Within r²SCAN+rVV10, ordered Cs$_{0.5}$Rb$_{0.5}$Cl [P4/mmm, tetragonal] is found to have a cell volume per atom of 32 Å^3/atom. Within r²SCAN+rVV10, AgScSe2 [R-3m] is found to have a cell volume per atom of 22 Å^3/atom. BaPb(OH)$_6$ [P3, trigonal] was studied in r2SCAN, where its cell volume per atom equals 12 Å^3/atom. KSrFeH$_7$ [P-4, tetragonal] (no spin) was studied in r2SCAN, where its cell volume per atom equals 12 Å^3/atom. SrGe$_2$O$_5$ [Pbam, orthorhombic] was studied in HSE06, where its cell volume per atom equals 12 Å^3/atom. Within r2SCAN, Tb$_6$OsIr [P2$_1$/m, monoclinic] is found to have a cell volume per atom of 27 Å^3/atom. lithium hexafluoroantimonate (LiSbF$_6$) [P4$_2$/m, tetragonal] was studied in PBE, where its cell volume per atom equals 17 Å^3/atom. Within HSE06, cubic strontium zirconate [Pm-3m, cubic] is found to have a cell volume per atom of 14 Å^3/atom. When SrZrO3 (Pnma) is measured, the volume is 13.79 Å³/atom (diffraction). Within r2SCAN, Mn4Ni5As4 [P-43m] is found to have a cell volume per atom of 14 Å^3/atom. SrBiO$_2$Cl [P2$_1$/m, monoclinic] was studied in r²SCAN+rVV10, where its cell volume per atom equals 22 Å^3/atom. Within r2SCAN, USiB [P6$_3$/mmc, hexagonal] (no spin) is found to have a cell volume per atom of 14 Å^3/atom. the potassium sodium bismuth fluoride K2NaBiF6 [Fm-3m] was studied in r2SCAN, where its cell volume per atom equals 18 Å^3/atom. Within r2SCAN, Ir$_2$PdB$_3$ [P6$_3$/mmc, hexagonal] is found to have a cell volume per atom of 11 Å^3/atom. Within r2SCAN, MoOsH [Pmma] is found to have a cell volume per atom of 10 Å^3/atom. Within r2SCAN, MoFeB [Pnma, orthorhombic] is found to have a cell volume per atom of 10 Å^3/atom. the thorium uranium phosphide Th8UP [I4/mmm] was studied in r2SCAN, where its cell volume per atom equals 32 Å^3/atom. Rb$_2$LiLuCl$_6$ [Fm-3m, cubic] was studied in r²SCANh, where its cell volume per atom equals 27 Å^3/atom. Rh$_8$Zn [I4/mmm, tetragonal] was studied in r2SCAN, where its cell volume per atom equals 14 Å^3/atom. Within PBE, Ti$_4$NH$_3$ [Pm-3m, cubic] is found to have a cell volume per atom of 9 Å^3/atom. Within r²SCAN+rVV10, FeC$_7$Br$_2$ [P2/m, monoclinic] is found to have a cell volume per atom of 19 Å^3/atom. Within r2SCAN, CsMgVO4 [F-43m] is found to have a cell volume per atom of 21 Å^3/atom. Within r²SCAN+rVV10, the rubidium potassium mercury fluoride RbK2HgF5 [C2/c] is found to have a cell volume per atom of 18 Å^3/atom. potassium tetrafluoroborate (KBF$_4$) [Pnma, orthorhombic] was studied in r2SCAN, where its cell volume per atom equals 17 Å^3/atom. When KBF4 (Pnma) is measured, the volume is 13.90 Å³/atom (diffraction). PaHfSe4 [P2/m] was studied in r2SCAN, where its cell volume per atom equals 29 Å^3/atom.